Computed values

When GaRu2Mn (Fm-3m) is measured, a = 5.992 Å (L21, 298 K). Within r2SCAN, L21 GaRu2Mn (remark: not the ground state) is found to have a unit cell dimension a of 5.961 Å.
Within r2SCAN, a Bi_{Cd} center (site 2 of 3) in tetragonal ordered CdS0.2Se0.8 [I-4m2] (1 of 15 replaced) is found to have a unit cell dimension a of 4.307 Å, a c-axis lattice parameter of 30.94 Å, an average nearest-neighbor distance at the 4-coordinate dopant site of 2.908 Å and a relative change in mean atomic volume of 2.056 %.
Within PBEsol, tetragonal Ru8Cr [I4/mmm] is found to have a unit cell dimension a of 7.958 Å, a c-axis lattice parameter of 3.746 Å, a calculated density of 12.04 g/cm3, a mean nearest-neighbor separation of 2.632 Å and a mean bond length at the Ru site for 12-fold coordination of 2.653 Å.
Within r2SCAN, tetragonal Ni2YSiP [I4mm] is found to have a unit cell dimension a of 3.885 Å, a c-axis lattice parameter of 9.457 Å, a calculated density of 6.174 g/cm3, a mean nearest-neighbor separation of 2.417 Å and a separation of the closest pair of atoms of 2.275 Å.
Within PBEsol, a slab cut parallel to the (11-20) plane of Ga2Ir2ScMg (approximately 9 Å thick) is found to have a unit cell dimension a of 5.655 Å, a unit-cell parameter b of 7.527 Å, a mean nearest-neighbor separation of 2.572 Å and a distance between the outermost atomic planes of 7.125 Å.
rhombohedral BiKSSe [R3m] was studied in HSE06, where its unit cell dimension a equals 4.196 Å, its c-axis lattice parameter equals 22.73 Å, its calculated density equals 5.163 g/cm3, its mean nearest-neighbor separation equals 2.968 Å and its separation of the closest pair of atoms equals 2.864 Å.
Within HSE06, Te substituting for Cl (site 1 of 2) in KNa2YCl6 [R3] (1 in 18) is found to have a unit cell dimension a of 7.222 Å, a c-axis lattice parameter of 19.75 Å, an average nearest-neighbor distance at the 4-coordinate dopant site of 3.230 Å and a relative change in mean atomic volume of 3.157 %.
Within r2SCAN, Mg substituting for Cd in BaPt2Cd4 [P42/mnm] (1 in 16) is found to have a unit cell dimension a of 8.426 Å, a c-axis lattice parameter of 4.458 Å, an average nearest-neighbor distance at the 9-coordinate dopant site of 2.968 Å and a relative change in mean atomic volume of -0.276 %.
Experimentally, NbHoBa2O6 (Fm-3m) has a = 8.439 Å (polycrystal, powder X-ray diffraction). double perovskite NbHoBa2O6 was studied in PBEsol, where its unit cell dimension a equals 8.396 Å.
Within HSE06, monoclinic Hg2MgSeTe2 [Cm] is found to have a unit cell dimension a of 14.96 Å, a unit-cell parameter b of 4.540 Å, a c-axis lattice parameter of 6.358 Å, a calculated density of 6.449 g/cm3, a mean nearest-neighbor separation of 2.691 Å and a β angle of the conventional unit cell of 115.0 °.
monoclinic Al4N3P [Pm] was studied in r2SCAN, where its unit cell dimension a equals 5.288 Å, its unit-cell parameter b equals 3.278 Å and its c-axis lattice parameter equals 5.756 Å.
A P_{C} center (next to 3 Ti and 3 W) in rhombohedral Ti2WZr2C5 [R3m] (1 of 20 replaced) was studied in r2SCAN, where its unit cell dimension a equals 3.208 Å, its c-axis lattice parameter equals 39.05 Å, its average nearest-neighbor distance at the 6-coordinate dopant site equals 2.415 Å and its relative change in mean atomic volume equals 2.699 %.
A Ga_{Cd} center in tetragonal CdF2 [P42/mnm] (1 of 8 replaced) was studied in r2SCAN, where its unit cell dimension a equals 5.080 Å, its c-axis lattice parameter equals 3.465 Å, its average nearest-neighbor distance at the 6-coordinate dopant site equals 1.927 Å and its relative change in mean atomic volume equals -2.328 %.
Within r2SCAN, tetragonal CuCa2Sb [I4/mmm] is found to have a unit cell dimension a of 5.261 Å, a c-axis lattice parameter of 7.398 Å, a calculated density of 4.305 g/cm3, a mean nearest-neighbor separation of 3.216 Å and a mean bond length at the Ca site for 8-fold coordination of 3.216 Å.
A Br_{O} center (site 1 of 3) in β-Y2Si2O7 (1 of 21 replaced) was studied in HSE06, where its unit cell dimension a equals 7.049 Å, its unit-cell parameter b equals 8.955 Å, its c-axis lattice parameter equals 4.801 Å, its average nearest-neighbor distance at the 2-coordinate dopant site equals 2.927 Å and its relative change in mean atomic volume equals 3.443 %.
cubic LaPo [Fm-3m] was studied in r2SCAN, where its unit cell dimension a equals 6.647 Å, its calculated density equals 7.868 g/cm3, its mean nearest-neighbor separation equals 3.324 Å and its mean bond length at the La site for 6-fold coordination equals 3.324 Å.